Calculated properties

Pd6Si2As (space group P-62m) was studied in r²SCAN, where its modulus of rigidity (G) equals 39 GPa and its tensile modulus equals 109 GPa.
Within r²SCAN, MoO3 (space group P63) is found to have a modulus of rigidity (G) of 38 GPa and a tensile modulus of 88 GPa.
Within r²SCAN, L21 Cu2TiIn is found to have a modulus of rigidity (G) of 53 GPa and a tensile modulus of 141 GPa.
Within r²SCAN, Ru3Pt (space group R-3m) is found to have a modulus of rigidity (G) of 152 GPa and a tensile modulus of 392 GPa.
Na3Mg2NbO6 (space group C2/m) was studied in PBEsol, where its modulus of rigidity (G) equals 72 GPa and its tensile modulus equals 176 GPa.
Ti6Ru6OsAl (space group R-3m) was studied in r²SCAN, where its modulus of rigidity (G) equals 121 GPa and its tensile modulus equals 310 GPa.
Within r²SCAN, SrTi3O7 (space group P21/m) is found to have a modulus of rigidity (G) of 68 GPa and a tensile modulus of 176 GPa.
Ti2OsIr2Ge2 (space group F-43m) was studied in r²SCAN, where its modulus of rigidity (G) equals 103 GPa and its tensile modulus equals 267 GPa.
Within r²SCAN, TiFeSi2 (space group Pbam) is found to have a modulus of rigidity (G) of 118 GPa and a tensile modulus of 286 GPa.
V2Ru3Te (space group I4/mmm) was studied in r²SCAN, where its modulus of rigidity (G) equals 39 GPa and its tensile modulus equals 95 GPa.
NaRhSi (space group P4/nmm) was studied in r²SCAN, where its modulus of rigidity (G) equals 36 GPa and its tensile modulus equals 90 GPa.
Within r²SCAN, BeSnF6 (space group R-3) is found to have a modulus of rigidity (G) of 47 GPa and a tensile modulus of 105 GPa.
Ni2AlSi (space group P21) was studied in r²SCAN, where its modulus of rigidity (G) equals 79 GPa and its tensile modulus equals 209 GPa.
Within r²SCAN, Ti6O2N (space group P-31m) is found to have a modulus of rigidity (G) of 102 GPa and a tensile modulus of 263 GPa.
Within r²SCAN, Pa2ZrN3 (space group P-3m1) is found to have a modulus of rigidity (G) of 121 GPa and a tensile modulus of 311 GPa.
Zr2Fe3Ni (space group R-3m) was studied in r²SCAN, where its modulus of rigidity (G) equals 73 GPa and its tensile modulus equals 188 GPa.
SnO (space group Pca21) was studied in r²SCAN, where its modulus of rigidity (G) equals 14 GPa and its tensile modulus equals 32 GPa.
Within r²SCAN, Cu4Si5O12 (space group P-421c) is found to have a modulus of rigidity (G) of 14 GPa and a tensile modulus of 38 GPa.
Within r²SCAN, BaPb2Hf2S7 (space group Cmc21) is found to have a modulus of rigidity (G) of 21 GPa and a tensile modulus of 57 GPa.
ScAu3Zn2 (space group P-3m1) was studied in r²SCAN, where its modulus of rigidity (G) equals 37 GPa and its tensile modulus equals 101 GPa.
Within r²SCAN, Ba2Mo2O4(OH)F7 (space group P1) is found to have a modulus of rigidity (G) of 24 GPa and a tensile modulus of 60 GPa.
Within r²SCAN, cubic Sc2O3 is found to have a modulus of rigidity (G) of 87 GPa and a tensile modulus of 225 GPa. As measured, it has a shear modulus of 90.52 GPa (sonic resonance) and a Young's modulus of 228 GPa (polycrystal, 99.8% dense, ultrasonic pulse-echo).
Ca2As2O7 (space group Fd-3m) was studied in r²SCAN, where its modulus of rigidity (G) equals 124 GPa and its tensile modulus equals 301 GPa.
NaPaPd6 (space group P4/mmm) was studied in r²SCAN, where its modulus of rigidity (G) equals 54 GPa and its tensile modulus equals 143 GPa.
Ca2Cu2Ga (space group Immm) was studied in r²SCAN, where its modulus of rigidity (G) equals 29 GPa and its tensile modulus equals 73 GPa.
CrMn7Si2B3 (space group Pmmn) was studied in r²SCAN, where its modulus of rigidity (G) equals 117 GPa and its tensile modulus equals 283 GPa.
ScIrTe (space group F-43m) was studied in r²SCAN, where its modulus of rigidity (G) equals 61 GPa and its tensile modulus equals 160 GPa.
CoRh2Zn (space group Fm-3m) was studied in r²SCAN, where its modulus of rigidity (G) equals 79 GPa and its tensile modulus equals 210 GPa.
Within r²SCAN+rVV10, GdO (space group R-3m) is found to have a modulus of rigidity (G) of 51 GPa and a tensile modulus of 132 GPa.
BaSrNdAlSe5 (space group Fmmm) was studied in r²SCAN, where its modulus of rigidity (G) equals 31 GPa and its tensile modulus equals 77 GPa.
Within r²SCAN, VO2 (space group Pbca) is found to have a modulus of rigidity (G) of 81 GPa and a tensile modulus of 208 GPa.
Within r²SCAN+rVV10, Li3In2AlTe6 (space group I-42d) is found to have a modulus of rigidity (G) of 12 GPa and a tensile modulus of 33 GPa.